How well do first-principles methods describe Gd2O3 (Ia-3)?

Young's modulus: calculated: DFT-r2SCAN 155 GPa | measured: 124 GPa (cubic)
Poisson's ratio: calculated: DFT-r2SCAN 0.32 | measured: 0.276 (cubic, 293 K)
Formation energy: calculated: r²SCAN+D3 -3.762 eV/atom; SevenNet-0 (machine-learned potential) -3.522 eV/atom; revPBE -3.315 eV/atom; DFT-HSE06 -3.556 eV/atom; HSEsol -3.645 eV/atom; DFT (LDA) -3.799 eV/atom; DFT-PBE -3.462 eV/atom; DFT-r2SCAN -3.722 eV/atom; RPBE -3.303 eV/atom; BEEF-vdW -3.511 eV/atom; MACE-MPA-0 (machine-learned potential) -3.641 eV/atom; PBE0 -3.575 eV/atom; DFT-PBEsol -3.543 eV/atom; SevenNet-0+D3(BJ) (machine-learned potential) -3.591 eV/atom | measured: -434 kcal/mol, or -3.76 eV/atom (formation enthalpy); -1819.6 kJ/mol, or -3.7718 eV/atom (formation enthalpy, 298.15 K); -1817.1 kJ/mol, or -3.7666 eV/atom (formation enthalpy, 298 K); -1820 kJ/mol, or -3.77 eV/atom (formation enthalpy)
Band gap: calculated: r²SCANh, on the r²SCAN structure 4.86 eV; PBE0 5.87 eV; AM05 3.13 eV; DFT-HSE06 5.15 eV; LC-ωPBE, on the r²SCAN structure 10.32 eV; HSE06+D3 5.23 eV; PBE0, on the r²SCAN structure 5.87 eV; vdW-DF2 2.93 eV; DFT-r2SCAN 3.91 eV; DFT-PBE 3.10 eV; DFT (LDA) 2.98 eV; DFT-PBEsol 3.07 eV; vdW-DF3-opt2 3.09 eV; HSEsol 4.93 eV | measured: 5.4 eV (at an unstated temperature); 5.6 eV; 5.2 eV; 5.3 eV (bixbyite)
Static dielectric constant: calculated: DFT-PBEsol 15.5 | measured: 17; 10; 13.6 (polycrystal, 298 K)
Volume: calculated: PBE0 15.76 Å³/atom; DFT-PBEsol 15.4 Å³/atom; DFT-r2SCAN 15.75 Å³/atom; LAK 16.2 Å³/atom; optB88-vdW 15.86 Å³/atom; r²SCAN+D4 15.64 Å³/atom; DFT-HSE06 15.75 Å³/atom; DFT-PBE 15.98 Å³/atom; vdW-DF-cx 15.56 Å³/atom; rVV10 16.14 Å³/atom; vdW-DF2 16.83 Å³/atom; PBE+D3 15.66 Å³/atom; revPBE+D3 15.67 Å³/atom; DFT (LDA) 14.98 Å³/atom | measured: 15.80 Å³/atom (293 K, diffraction); 15.70 Å³/atom (diffraction)